Crystal  Symmetry  Case  Functional  Result  lab value
Be1 Cd5 S4 Te2  P3m1  -  PET-MAD-S 1.6 (machine-learned potential)  average volume per atom 26.3 Å^3/atom  -
Cl1 F4 Ge2 I1 K2  Pm  -  r2SCAN  unit cell dimension a 6.120 Å; lattice parameter b 6.322 Å; c-axis lattice parameter 7.130 Å; ρ 2.997 g/cm^3; mean NN distance 2.157 Å; conventional-cell β 112.0 °  -
RhNi4  I4/mmm  -  PBEsol+SOC  magnetic moment per atom 0.65 μB/atom  -
B1 Ga2 In1 N4  R3m  -  optB88-vdW  formation energy per atom -0.26 eV/atom  -
rock-salt YS  Fm-3m  -  r2SCAN  average DOS within approximately ±0.2 eV of the Fermi level 0.443 states/eV per atom; mean carrier speed at the Fermi energy 8.946 10⁵ m/s; G_Hill 47.73 GPa; modulus of elasticity (Hill average) 123.5 GPa; elastic stiffness coefficient c11 241.0 GPa; elastic stiffness coefficient c12 29.54 GPa  shear modulus 48.9 GPa (from the elastic constants, on a single crystal), Young's modulus 125.5 GPa (single crystal, isotropic average of ultrasonic single-crystal elastic constants), C11 250 GPa, C12 20 GPa
K2HgF6  Fm-3m  -  PBEsol  reflectance R at λ = 589 nm 10.06 %; optical constant n at 589 nm 1.208; absorption index k at 589 nm 0.705; optical constant n at 193 nm 1.586; absorption index k at 193 nm 0.232  -
N1 Ti6 Y2  P-3m1  -  TM  theoretical band gap 0.00 eV  -
Ga1 P1 Si1 Sr2  P2_1/m  -  SOGGA11  formation energy per atom -0.75 eV/atom  -
Au1 Ge1 Li1 Zn2  I4mm  -  PET-OMat-S (machine-learned potential)  average volume per atom 18.0 Å^3/atom  -
Li2MoF6  P312  -1% biaxial strain in the (0001) plane  r2SCAN  lattice strain Δd/d0 of the (0001) planes 1.645 %  -
Br6 Cs1 K1 W1  F-43m  -  PBEsol  average volume per atom 31.2 Å^3/atom  -
Ge1 Nb1  Immm  -  PBEsol  average DOS within approximately ±0.2 eV of the Fermi level 0.313 states/eV per atom; mean carrier speed at the Fermi energy 3.147 10⁵ m/s  -
Au6 Mg1 Ta1  P4/mmm  +2.4% biaxial strain parallel to (100)  OFR2  theoretical band gap 0.00 eV  -
CH3N3O2Se  P-1  on the lattice of CH3N3O2S  rVV10  theoretical band gap 2.89 eV  -
tetragonal ErOCl  -  -  PBEsol+SOC  magnetic moment per atom 0.96 μB/atom  -
Al8C2S7O  Cm  -1.5% biaxial strain in the (010) plane  DD-RSH-CAM  theoretical band gap 3.55 eV  -